Computed values

GGA-PBE gives tetragonal Ta$_{2}$Mn$_{3}$O$_{8}$ (#88) a m$_{spin}$(Mn) of 4.11 Bohr magnetons.
vdW-DF3-opt2 predicts that Ag7PbP3S12 (P21/c) has a length of lattice vector a of 10.796 Å, a length of lattice vector b of 9.770 Å, a lattice constant c of 21.193 Å and a unit cell parameter beta of 118.96 degrees.
vdW-DF2 gives nichromite (Cr$_{2}$NiO$_{4}$) a m$_{spin}$(Ni) of 1.31 Bohr magnetons and a m$_{spin}$(Cr) of 2.34 Bohr magnetons. In the lab, Cr2NiO4 (Fddd) shows an ordered moment of 1.83 μB (for Ni, 2 K, neutron powder diffraction) and an ordered moment of 1.49 μB (for Cr, 2 K, neutron powder diffraction).
HSE predicts that xenotime YPO$_{4}$ (#141) has a volume of 11.9 A^3/atom. In the lab, YPO4 (I41/amd) shows a volume of 11.90 Å³/atom (diffraction).
PBE0 gives orthorhombic BeBr$_{2}$ (#72) a formation energy from the elements of -1.16 eV/atom. In the lab, BeBr2 (Ibam) shows a formation enthalpy of -353.5 kJ/mol (298.15 K).
BEEF-vdW gives monoclinic CsH$_{2}$PO$_{4}$ (#11) an effective isotropic shear modulus μ of 8.71 GPa, an isotropic Young's modulus of 22.8 GPa, a polycrystalline Poisson's ratio ν of 0.308, a single-crystal elastic constant C11 of 59.9 GPa, a single-crystal elastic constant C12 of 8.7 GPa and a single-crystal elastic constant C13 of 9.1 GPa.
r2SCAN-L predicts that AlB2-type MgB$_{2}$ (#191) (remark: the same as without the splitting, since it is a metal in r²SCAN-L) has a frequency of the highest optical mode at Γ with LO–TO splitting of 693 cm⁻¹.
r2SCAN+D4 gives tetragonal CuTlSe$_{2}$ (#122) a length of lattice vector a of 5.866 Å and a lattice constant c of 11.794 Å. As measured, CuTlSe2 (I-42d) has a = 5.83, c = 11.6 Å (chalcopyrite, 298 K).
r²SCAN predicts that zinc-blende AlP (F-43m) has a length of lattice vector a of 5.479 Å. In the lab, it shows a = 5.451 Å (cubic).
BEEF-vdW gives forsterite (Mg2SiO4) (Pnma) a volume of 10.8 A^3/atom. Experiment gives it a volume of 10.34 Å³/atom (296 K, diffraction).
HSE gives demicheleite-(Cl) (BiSCl) (remark: it relaxed far from the starting structure) a calculated lowest direct bandgap of 2.72 eV. Experiment gives it a band gap of 1.89 eV (experimental value quoted from Springer Materials).
GGA-PBEsol gives monoclinic BiTl$_{2}$P$_{2}$S$_{7}$ (#15) a length of lattice vector a of 23.019 Å, a length of lattice vector b of 6.629 Å, a lattice constant c of 18.454 Å and a unit cell parameter beta of 120.53 degrees.
r2SCAN0 gives phase II CsNO$_{3}$ a volume of 17.4 A^3/atom. Experimentally, it has a volume of 18.00 Å³/atom (diffraction).
B3LYP gives KZn4(BO3)3 (P2/c) (on the r2SCAN structure) a calculated lowest direct bandgap of 5.09 eV.
BLYP gives alpha-Ta$_{5}$Si$_{3}$ (#140) a volume of 16.6 A^3/atom. Experiment gives Ta5Si3 (I4/mcm) a volume of 15.76 Å³/atom (diffraction).
LAK gives ZnWO4 (P2/c) a single-crystal elastic constant C33 of 300 GPa, a single-crystal elastic constant C44 of 65.2 GPa and a single-crystal elastic constant C66 of 22.3 GPa.
HSE06+D3 predicts that B2 AlSc has a formation energy from the elements of -0.51 eV/atom.
r2SCAN+rVV10, corrected for spin-orbit coupling gives B2 AuY a formation energy from the elements of -0.93 eV/atom.
OFR2 predicts that tetragonal SnCoCu$_{2}$S$_{4}$ (#121) (remark: without LO-TO splitting) has a maximum zone-center phonon frequency (no LO-TO splitting) of 338 cm⁻¹.
an optimally tuned hybrid with spin-orbit coupling predicts that alpha-Al$_{2}$SrO$_{4}$ (single point on the r2SCAN geometry) has a calculated band gap of 7.74 eV. Experimentally, it has an optical gap of 6.5 eV (onset of fundamental absorption in VUV spectra).
GGA-PBE gives tetragonal Fe$_{2}$Ge$_{3}$ (#116) a length of lattice vector a of 5.540 Å and a lattice constant c of 8.983 Å. In experiments on it, a = 5.599, c = 8.953 Å (single crystal, 298 K, single-crystal X-ray diffraction).
r²SCAN gives danburite (CaSi$_{2}$B$_{2}$O$_{8}$) a formation energy from the elements of -2.99 eV/atom.
HSE predicts that OsAl2 (I4/mmm) has a calculated band gap of 0.97 eV.
revPBE predicts that hexagonal GaCr$_{2}$C (#194) has a length of lattice vector a of 2.896 Å and a lattice constant c of 12.615 Å. Measurements on it find a = 2.88, c = 12.61 Å.
HSE06+D3 gives corundum-type Ta$_{2}$Mg$_{4}$O$_{9}$ a length of lattice vector a of 5.111 Å and a lattice constant c of 13.891 Å. In experiments on Ta2Mg4O9 (P-3c1), a = 5.163, c = 14.035 Å (single crystal, single-crystal X-ray diffraction).
GGA-PBEsol predicts that orthorhombic Be$_{2}$BO$_{4}$H (#61) (remark: of the electrons alone, at long wavelengths) has a n of 1.64 and a double refraction of 0.0839. Measurements on it find a refractive index of 1.59 (hambergite, at 589 nm, mean refractive index) and a size of the birefringence of 0.072 (hambergite, single crystal, at 589 nm).
r²SCAN gives perovskite RhLaO$_{3}$ a volume of 12.5 A^3/atom. As measured, RhLaO3 (Pnma) has a volume of 12.43 Å³/atom (294 K, diffraction).
OFR2 predicts that orthorhombic CuTe has a formation energy from the elements of -0.06 eV/atom. Experiment gives it a formation enthalpy of -23.6 kJ/mol (powder, 298 K, emf).
r2SCAN0 predicts that cubic AgSbO$_{3}$ (#227) has a length of lattice vector a of 10.213 Å. As measured, AgSbO3 (Fd-3m) has a = 10.244 Å (298 K, diffraction).
rev-vdW-DF2 gives chalcopyrite SnZnAs$_{2}$ a calculated band gap of 0.00 eV. Experimentally, it has a band gap of 0.7 eV.
r2SCAN0 predicts that iridarsenite (IrAs$_{2}$) (#14) (single point on the r2SCAN geometry) has a calculated lowest direct bandgap of 2.31 eV.
revPBE+D3 gives dolomite (CaMgC$_{2}$O$_{6}$) a volume of 10.8 A^3/atom. Experiment gives it a volume of 10.71 Å³/atom (diffraction).